DFT-r2SCAN gives AgLaMg (P-62m) a volume of 26.3 Å³/atom.
DFT-r2SCAN gives Al2GaTa (I4/mmm) a volume of 15.6 Å³/atom.
DFT-r2SCAN predicts that RbS2Sc (R-3m) has a volume of 24.4 Å³/atom. Measurements on it find a volume of 23.98 Å³/atom (293 K, diffraction).
DFT-r2SCAN predicts that BaP3 (C2/m) has a volume of 25.0 Å³/atom.